Simulation summary

compound, symmetry, system, experiment, functional, remark, result
Hf2VS2Se4, No. 164, uniaxial strain ε = -0.8% along [0001], -, r2SCAN+D3(BJ), -, "density of states within about 0.2 eV of the Fermi level 0.244 states/eV per atom; spin polarisation near the Fermi level 76.82 %; largest spin moment on one atom 1.432 μB; energy relative to the unstrained cell 0.183 meV/atom; uniaxial stress, positive in tension -0.291 GPa"
PdSiS2Te, No. 12, -, -, DFT-r2SCAN, doubtful: it includes the strain energy of another functional's geometry, formation energy -0.49 eV/atom
RuNi2Ge4, R-3m, -, -, PET-OMat-S (machine-learned potential), without LO-TO splitting, highest zone-center phonon 243 cm-1
HTT La2NiO4, -, uniaxial strain ε = +4.5% along [001], "unstrained La2NiO4 (phase not stated): ordered moment = 1.68 μB (for Ni, neutron diffraction)", PBEsol+SOC, not the ground state, "density of states within about 0.2 eV of the Fermi level 0.284 states/eV per atom; largest spin moment on one atom 0.558 μB; largest orbital moment on one atom, in size 0.019 μB"
Nb5CuAl4, P4/mmm, +1.6% biaxial strain in the (110) plane, -, DFT-PBEsol, -, volume 16.1 Å³/atom
β-beryllia, -, uniaxial strain ε = -3% along [100], -, GLLB-SC, -, electron effective mass 0.60 m_e
Li2CuPS4, I-42m, -, -, DFT-PBEsol, -, formation energy -0.72 eV/atom
MgTiO3, Cmcm, -, "MgTiO3 (ilmenite structure, R-3): longitudinal speed of sound = 8.38 km/s (polycrystal)", DFT-r2SCAN, -, hole mass (harmonic mean over directions) 0.791 m_e; shear modulus (Hill average) 69.07 GPa; Young's modulus (Hill average) 184.3 GPa; Poisson's ratio (Hill average) 0.334; longitudinal speed of sound in a polycrystal 8.185 km/s
intermetallic TaW6Al, No. 123, -, -, MACE-MPA-0 (machine-learned potential), -, volume 16.1 Å³/atom
KrF3, No. 14, under 1 GPa pressure, -, GW (G0W0@PBEsol), -, computed band gap 6.14 eV
Rh4NiCu5, P3m1, +1% biaxial strain in the (0001) plane, -, DFT-HSE06, -, computed band gap 0.00 eV
copper zinc tin sulfide, No. 82, -, -, DFT-HSE06, -, computed smallest direct gap 1.354 eV
RuB2-type osmium diboride, -, -, -, DFT-PBEsol, -, formation energy -0.23 eV/atom
copper mercury tin telluride Cu2HgSnTe4, No. 40, -, -, SevenNet-l3i5 (machine-learned potential), -, volume 31.0 Å³/atom
Ca2ScBiO6, Fm-3m, -, -, LAK, -, formation energy -2.51 eV/atom
magnesium zinc cadmium oxide Mg2ZnCdO4, No. 1, P1 ordering, -, DFT-PBEsol, -, computed band gap 1.63 eV
iron gallium carbide Fe8GaC4, No. 87, -, -, DFT-r2SCAN, doubtful: it includes the strain energy of another functional's geometry, formation energy 0.26 eV/atom
tin lead silicide Sn2Pb3Si3, No. 38, +0.75% (001) biaxial strain, -, AM05, "doubtful: the k-mesh, or the interpolation on it, may be too coarse", density of states within about 0.2 eV of the Fermi level 0.139 states/eV per atom
intermetallic Cr2Fe, No. 164, -, -, DFT-r2SCAN, -, magnetic moment 0.86 μB/atom
LiNCO, No. 148, -, -, r2SCAN+D3(BJ), -, computed band gap 5.45 eV
intermetallic AgCu8, No. 162, -, -, DFT (LDA), "doubtful: the k-mesh, or the interpolation on it, may be too coarse", density of states within about 0.2 eV of the Fermi level 0.256 states/eV per atom
Mg2PN3, Cmce, -, -, DFT-r2SCAN, doubtful, hole mass (harmonic mean over directions) 0.920 m_e
MgCu2F12, P-4m2, -, -, r2SCAN+D3(BJ), -, computed smallest direct gap 0.491 eV
lead metastannate, No. 140, -1.5% (001) biaxial strain, "unstrained PbSnO3 (Fd-3m): band gap = 2.8 eV (powder, UV-vis diffuse reflectance)", DFT-PBEsol, -, computed band gap 1.68 eV
vanadium tin platinum sulfide VSn2PtS8, No. 10, -, -, DFT-HSE06, "doubtful: the run may have ended in a false, metastable or unconverged electronic or spin state", computed band gap 0.00 eV
Cu2SiSe4, I-42m, +0.8% biaxial strain in the (110) plane, -, DFT-r2SCAN, -, "density of states within about 0.2 eV of the Fermi level 0.811 states/eV per atom; energy relative to the unstrained cell 0.441 meV/atom; mean in-plane stress, positive in tension 0.535 GPa"
PbSnZnSe3, I4mm, -, -, r2SCAN+rVV10, "doubtful: the average over energy may be far from the value at the Fermi level itself, and can even change the other way", density of states within about 0.2 eV of the Fermi level 0.096 states/eV per atom
Mg2Be2S3Te, No. 47, -, -, DFT-HSE06, doubtful: it includes the strain energy of another functional's geometry, formation energy -0.75 eV/atom
ruthenium iridium oxide RuIrO4, No. 31, +2.4% (001) biaxial strain, -, MS1, "doubtful: the average over energy may be far from the value at the Fermi level itself, and can even change the other way", density of states within about 0.4 eV of the Fermi level 0.438 states/eV per atom
lutetium tin carbide Lu3SnC, No. 221, -, -, DFT-r2SCAN, -, volume 21.3 Å³/atom
potassium zirconium titanium oxide K2ZrTiO6, No. 8, uniaxial strain ε = -0.8% along [100], -, DFT-PBEsol, -, "energy relative to the unstrained cell 0.265 meV/atom; uniaxial stress, positive in tension -0.804 GPa"
HfZr2S3Se3, No. 146, -, -, PET-MAD-S 1.6+D3(BJ) (machine-learned potential), -, lowest optical phonon at the zone centre (negative if imaginary) 61.41 cm⁻¹